First-principles data

Ti3Ir2NiAl3 in P-62m; r2SCAN; enthalpy of formation -0.86 eV per atom
NbTiSi2 in Pmn21; rMS-RPBEl (remark: doubtful: it includes the strain energy of another functional's geometry); enthalpy of formation -0.66 eV per atom
Sc6Os3RuAu2 in I4mm; r2SCAN+SOC; calculated bandgap 0.00 eV
CaPdCuGa2 in I-4m2; PET-OMat-S (machine-learned potential); Hill shear modulus 8.45 GPa; E_VRH 24.36 GPa; second-order elastic constant C11 103.0 GPa; second-order elastic constant C12 35.72 GPa; second-order elastic constant C13 73.79 GPa; second-order elastic constant C33 83.81 GPa
InAlGe2 in P4/mmm, on the lattice of InAlSn2; HSE06 (remark: doubtful: it relaxed to a cell whose proportions differ from the given one's by over 8%); calculated bandgap 0.00 eV
Pt5Sn in P-62m; HSE06; enthalpy of formation -0.30 eV per atom
NaLiAg2HfS4 in P-42m, -2% biaxial strain in the (001) plane; MVS; calculated bandgap 2.57 eV
Y2Ni2CSi2 in C2/m, at p = 1.5 GPa; PET-OMat-S (machine-learned potential); lowest Γ-point phonon frequency excluding acoustic modes (imaginary reported as negative) 125.0 cm-1
stannite Cu2HgSnSe4 in I-42m; LDA; volume 23.6 Å³/atom [measured: volume = 24.25 Å³/atom (diffraction)]
MgCN2 in P63/mmc, shear strain of +4.5% between the [1-100] and [0001] directions; PBEsol (remark: without LO-TO splitting); top zone-centre optical mode 2254 cm-1
Sr2HfSe4 in I4/mmm; HSE06; calculated smallest direct gap 1.243 eV
CsCl-type LiPd in Pm-3m, +1% (111) biaxial strain; r2SCAN (remark: without LO-TO splitting); top zone-centre optical mode 384 cm-1
Cs3F2Cl in P-3m1; MGGAC (remark: doubtful); hole effective mass mh* harmonically averaged over directions 4.450 m_e
double perovskite Ba2ScTaO6 in Fm-3m; PBEsol; total (electronic + ionic) dielectric constant 43.2
YScNb2Ge2 in P4mm; HSE06; volume 20.1 Å³/atom
ScGaIn2S6 in Pm, at the lattice parameters of ScGaBi2S6; LDA; calculated bandgap 1.42 eV